Computed values

Calculations on tetragonal Pt4SbSi3Sr2 (P-4m2, tetragonal) with DFT (r2SCAN) yield a principal component of the electric field gradient at the strontium site of 2.78 ×10²¹ V/m², an EFG asymmetry parameter η at the Sr site of 0.39, a size of the Sr NMR quadrupolar coupling C_Q of 20.5 MHz, a highest nuclear quadrupole resonance frequency of strontium of 3.38 MHz, a principal component of the electric field gradient at the antimony site of -19.7 ×10²¹ V/m² and an EFG asymmetry parameter η at the Sb site of 0.00.
Calculations on C14H34B18CoOS4 (P1) with r2SCAN+rVV10 yield a ΔE_hull of 202 meV/atom, a cohesive energy (E_coh) of 4.57 eV atom⁻¹ and a density ρ of 1.48 g/cm3.
Calculations on triclinic C22H18Cl2N2Pd (P-1, triclinic) with r2SCAN+rVV10 yield an elastic modulus c44 of 5.2 GPa, an elastic modulus c55 of 1.7 GPa, an elastic modulus c66 of 4.6 GPa, an elastic modulus c14 of 0.1 GPa, an elastic modulus c15 of -0.8 GPa and an elastic modulus c16 of -1.1 GPa.
Calculations on BaMgAu2Ga (I-4m2) with DFT (r2SCAN) yield a K_0 of 56 GPa.
Calculations on Sr2Mg6Zn3 (P-62m) with DFT (r2SCAN) yield a 450 nm reflectance of 63 %, a 550 nm reflectance of 71 %, a 633 nm reflectance of 83 % and a 650 nm reflectance of 84 %.
Calculations on triclinic C8H5NO2 (P-1, triclinic) with hybrid DFT (HSE06) yield a calculated band gap E_g of 3.1 eV.
With DFT (r2SCAN), we obtain for monoclinic CaMg5S6 (C2/m, monoclinic) a bulk/shear modulus ratio of 1.45, a v_l of 7.40 km s⁻¹, a shear wave velocity of 4.44 km s⁻¹, an average speed of sound of 4.91 km s⁻¹, a Debye characteristic temperature of 552 K and a minimal lattice thermal conductivity (k_min) of 1.3 W/(m·K).
Calculations on cubic AgLa4Pt (F-43m, cubic) with DFT (r2SCAN) yield a formation enthalpy of -0.5 eV atom⁻¹.
With DFT (r2SCAN), we obtain for tetragonal Fe6Ge2N (P4/mmm, tetragonal) a volume-normalized absorption cross section of a small nanosphere in water (400–700 nm) of 14 μm²/μm³ and a volume-normalized absorption cross section of a small nanosphere in water (700–1350 nm) of 4.1 μm²/μm³.
With DFT (r2SCAN), we obtain for tetragonal Al8Au4BaGe (P4mm, tetragonal) a reflection dip wavelength λ_dip of 580 nm and a reflectivity at the bottom of the spectral dip of 35 %.
With r2SCAN+U, we obtain for tetragonal O4ScV2 (I4_1/amd, tetragonal) a Sc 3d orbital occupancy per atom of 1.3, a band center ε_3d − E_F of occupied Sc states of -5.61 eV, a V 3d orbital occupancy per atom of 3.3, a band center ε_3d − E_F of occupied V states of -2.40 eV, an O 2p orbital occupancy per atom of 5.0 and a band center ε_2p − E_F of occupied O states of -5.41 eV.
Calculations on BaSrZn2F8 (I-4) with DFT (r2SCAN) yield an average Bader charge of Ba of 1.73 e, an average Bader charge of Sr of 1.74 e, an average Bader charge of Zn of 1.48 e and an average Bader charge of F of -0.80 e.
With DFT (r2SCAN), we obtain for Ag3Au3Ga2 (Cmcm) a principal component of the electric field gradient at the gallium site of 4.79 ×10²¹ V/m², an EFG asymmetry parameter η at the Ga site of 0.46, a size of the Ga NMR quadrupolar coupling C_Q of 19.8 MHz and a highest nuclear quadrupole resonance frequency of gallium of 10.2 MHz.
Calculations on tetragonal IrRu4Sc5 (P4/mmm, tetragonal) with DFT (r2SCAN) (remark: metallic, and in good metals electrons carry most of the heat) yield a bulk/shear modulus ratio of 2.43, a v_l of 5.40 km s⁻¹, a shear wave velocity of 2.78 km s⁻¹, an average speed of sound of 3.12 km s⁻¹, a Debye characteristic temperature of 366 K and a minimal lattice thermal conductivity (k_min) of 0.95 W/(m·K).
Calculations on tetragonal Ag4Ga4Mg5 (I4/m, tetragonal) with DFT (r2SCAN) yield an imaginary dielectric function ε_2 (interband only) at 0.5 eV of 163, an imaginary dielectric function ε_2 (interband only) at 0.75 eV of 94, an imaginary dielectric function ε_2 (interband only) at 1 eV of 66, an imaginary dielectric function ε_2 (interband only) at 1.25 eV of 40, an imaginary dielectric function ε_2 (interband only) at 1.5 eV of 33 and an imaginary dielectric function ε_2 (interband only) at 2 eV of 21.
Calculations on rhombohedral PtS3Se4Y8 (R-3m, rhombohedral) with DFT (r2SCAN) yield a N(E_F) with SOC of 0.28 per eV per atom.
Calculations on rhombohedral BeS2Zn (R3m, rhombohedral) with DFT (r2SCAN) yield a dE_g/dP of -36.2 meV/GPa, a calculated band gap volume deformation potential of 3.10 eV, a calculated volume deformation potential of the minimum direct band gap of -4.73 eV and a B of 85.9 GPa.
Calculations on monoclinic CaF5Sb (C2/c, monoclinic) with r2SCAN shifted to the HSE06 gap yield a n_∞ of 1.60, an ion-clamped dielectric constant of 2.56, a refractive index at 589 nm of 1.64, a zero-frequency electronic birefringence Δn(0) of 0.033, a birefringence (λ = 589 nm) of 0.061 and an Abbe's number of 22.
With r2SCAN+U+rVV10, we obtain for triclinic C8H18N2O12Se2V2 (P-1, triclinic) a total magnetic moment per atom of 0.0 μB per atom.
With r2SCAN+rVV10, we obtain for Ba3Ta2Se9 (P21/c) an average volume per atom of 28 Å3/atom. As measured, it has a volume of 28.37 Å³/atom (273 K, diffraction).
Calculations on monoclinic Fe2Ir2Ni5 (C2/m, monoclinic) with DFT (r2SCAN) yield a first-neighbor distance r(Fe–Ni) of 2.46 Å, a Ni–Ni nearest-neighbor distance of 2.48 Å and a first-neighbor distance r(Fe–Ir) of 2.52 Å.
Calculations on La2PdAu (P21/m) with DFT (r2SCAN) yield a N(E_F) with SOC of 0.87 per eV per atom.
With DFT (r2SCAN), we obtain for triclinic B2GaLi3O6 (P-1, triclinic) a principal component of the electric field gradient at the gallium site of -5.52 ×10²¹ V/m², an EFG asymmetry parameter η at the Ga site of 0.92, a size of the Ga NMR quadrupolar coupling C_Q of 22.8 MHz and a highest nuclear quadrupole resonance frequency of gallium of 12.9 MHz.
Calculations on hexagonal GeSn3Y5 (P6_3/mcm, hexagonal) with DFT (r2SCAN) yield a Ge 4s orbital occupancy per atom of 1.4, a band center ε_4s − E_F of occupied Ge states of -8.20 eV, a Ge 4p orbital occupancy per atom of 2.9 and a band center ε_4p − E_F of occupied Ge states of -1.96 eV.